DFT results

Compound; Space group; System; observed; Functional; Remark; Result
ZrCo2Sb2; P-3m1; at 6 GPa; -; DFT (r2SCAN); -; volume 17.4 A^3/atom
C17H10N5O8Te4; No. 2; -; -; HSE06+D3(BJ); doubtful: the cell isn't fully relaxed; bulk modulus 14 GPa
Al6CuRh5; No. 65; -; -; SevenNet-l3i5 (machine-learned potential); -; volume 13.6 A^3/atom
C16H11BrO; No. 14; at p = 1.5 GPa; -; DFT (LDA); -; calculated bandgap energy 1.82 eV
K2In2S3Te; C2; -; -; DFT (r2SCAN); -; softest optical mode frequency at q = 0 (negative if unstable) 43.61 cm-1
KCdPS4; I-4; -; -; DFT-PBEsol; -; volume 29.1 A^3/atom
AlGaPAs; No. 25; biaxially strained by +2.25% in the (100) plane; -; DFT-PBEsol; -; softest optical mode frequency at q = 0 (negative if unstable) 97.55 cm-1
ScSnN2; P4/mmm; -; -; PET-OMAD-S (machine-learned potential); -; "G_VRH 92.33 GPa; Young's modulus (Voigt–Reuss–Hill average) 234.0 GPa; c11 329.6 GPa; c12 76.83 GPa; c13 106.6 GPa; c33 270.0 GPa"
C28H12F4N4O2S2; No. 2; at p = 1 GPa; -; PBEsol+D3; -; calculated bandgap energy 0.27 eV
LuHBrI; No. 156; -; -; PET-OMat-S (machine-learned potential); doubtful: it includes the strain energy of another functional's geometry; total energy with respect to the P-3m1 configuration with 10% unlike-atom pairs 0.684 meV atom⁻¹
GaNi4Zr2Sb; No. 164; uniaxial [1-100] strain of +2%; -; TASK; -; N(E) within ~0.2 eV of EF 0.486 states/eV per atom
BiSbS3; No. 12; -; -; ωB97X; -; calculated bandgap energy 5.91 eV
MoNb5; No. 123; strained +5.4% in shear between [001] and [110]; -; AM05; -; N(E) within ~0.2 eV of EF 1.186 states/eV per atom
HfBaSb2O8; No. 12; lattice parameters set to BaHfAs2O8 values; -; hybrid DFT (HSE06); -; calculated smallest direct gap 4.352 eV
L12 Pt3Ti; No. 221; uniaxial [110] strain of -2%; unstrained Pt3Ti (Pm-3m): volume = 14.80 Å³/atom (diffraction); PBEsol+D3(BJ); -; volume 14.3 A^3/atom
Pt5Mn; No. 65; -; -; DFT (r2SCAN); -; magnetic moment 0.84 μB/atom
L12 FeNi3; No. 221; -; saturation moment per atom = 1.183 μB (magnetic induction); WC; -; magnetic moment 1.18 μB/atom
c-boron nitride; -; strained +3.6% in shear between [110] and [001]; -; GFN1-xTB (tight binding); -; "strain energy Es 10.31 meV atom⁻¹; shear stress τ 15.60 GPa"
hexagonal close-packed ruthenium; -; -; -; MS-PBEl; -; "N(E) within ~0.2 eV of EF 0.760 states/eV per atom; E − E_fcc -119.8 meV atom⁻¹"
Mo2ZrVSe8; Pmm2; -; -; rVV10; -; "N(E) within ~0.4 eV of EF 0.583 states/eV per atom; spin polarization P close to the Fermi level -7.07 %; maximum atom-resolved spin moment 0.582 μB"
GdSH; No. 129; at p = 6 GPa; -; DFT (r2SCAN); -; volume 14.9 A^3/atom
carbonyl sulfide (COS); No. 160; +2% (10-10) biaxial strain, out-of-plane dimension fixed; -; HSE06+D3; -; electron effective mass m* 1.52 m0
Ni13Pd3; No. 187; at p = 10 GPa; -; DFT-PBEsol; -; "unit cell dimension a 4.966 Å; cell length c 8.095 Å; theoretical density 10.40 g/cm³; ⟨dNN⟩ 2.433 Å; min. Pd–1NN distance 2.483 Å; longest Pd–neighbour distance in the first coordination sphere 2.529 Å"
SrNa2S2; P-3m1; on the lattice of SrAg2S2; -; DFT (LDA); -; calculated smallest direct gap 3.107 eV
yavapaiite-type ZrBaP2O8; -; -; -; rSCAN; doubtful; hole effective mass (harmonic mean over directions) 2.639 m0
MnNa2RbO4; No. 82; -; -; DFT-PBEsol; -; magnetic moment 0.25 μB/atom
CrV4CN4; No. 107; lattice parameters set to Ti4CrCN4 values; -; PBEsol+DMFT; -; "largest local d moment surviving at long times in the paramagnet 2.383 μB; largest unscreened (instantaneous) d-shell local moment 2.771 μB"
MnPd8; No. 139; -; -; PBEsol+SOC; -; calculated bandgap energy 0.00 eV
InBa2O3F; No. 129; -; -; hybrid DFT (HSE06); -; calculated smallest direct gap 4.463 eV
AuRuZr4; No. 123; -; -; DFT-PBEsol; -; volume 19.4 A^3/atom
Sn2CuSb3; No. 9; -; -; PET-OMat-S (machine-learned potential); -; volume 32.8 A^3/atom
SbIn3O6; P21/m; -; -; SevenNet-l3i5+D3(BJ) (machine-learned potential); -; softest optical mode frequency at q = 0 (negative if unstable) -99.65 cm-1